formula & space group & case & functional & remark & result & measured \\
\hline
wurtsalt N$_2$ZnZr & P3m1, trigonal & - & HISS & - & calculated width of the largest electronic gap close to E$_F$ 3.832 eV; calculated gap between the highest occupied and lowest unoccupied levels 3.832 eV & - \\
AlIn$_3$P$_4$ & I$\bar{4}$2m, tetragonal & neutral missing aluminum atom (VAl), 32-atom cell & DFT (PBEsol) & - & calculated width of the largest electronic gap close to E$_F$ 0.909 eV; calculated gap between the highest occupied and lowest unoccupied levels 0.000 eV & AlIn3P4 (alloy, P63mc): band gap = 2.05 eV (nanostructure, 300 K, cathodoluminescence) \\
CaSe$_2$O$_5$ (calcium pyroselenite) & C2/c, monoclinic & - & r2SCAN0 & - & calculated width of the largest electronic gap close to E$_F$ 6.044 eV; calculated gap between the highest occupied and lowest unoccupied levels 6.044 eV & - \\
BaH$_2$I$_2$O$_7$ & C2/c, monoclinic & oxygen-site arsenic (AsO) (site 4 of 4), 1 in 14 & GW (G0W0@r2SCAN) & doubtful & calculated width of the largest electronic gap close to E$_F$ 2.010 eV & - \\
pyrochlore-type lanthanum zirconium oxide & - & oxygen-site hydrogen (HO) (next to 4 La), 1 in 28 & HSEsol & - & calculated width of the largest electronic gap close to E$_F$ 3.515 eV; calculated gap between the highest occupied and lowest unoccupied levels 1.398 eV; net μ$_{spin}$ per cell 1 μB; largest local spin magnetic moment μ$_{spin}$ 0.062 μB & - \\
Cd$_5$MgTe$_7$Zn & R3m, rhombohedral & - & HSE12s & - & calculated width of the largest electronic gap close to E$_F$ 1.715 eV; calculated gap between the highest occupied and lowest unoccupied levels 1.715 eV & - \\
Al$_5$InSb$_6$ & Pm, monoclinic & neutral aluminum self-interstitial (Al$_{i}$), 24-atom cell & mBJ & - & calculated width of the largest electronic gap close to E$_F$ 0.354 eV; calculated gap between the highest occupied and lowest unoccupied levels 0.000 eV & - \\
As$_5$Ga$_5$In$_2$P$_2$ & P1, triclinic & indium-site cadmium (CdIn) (next to 4 As), 1 in 4 & TASK & - & calculated width of the largest electronic gap close to E$_F$ 1.361 eV; calculated gap between the highest occupied and lowest unoccupied levels 0.000 eV & - \\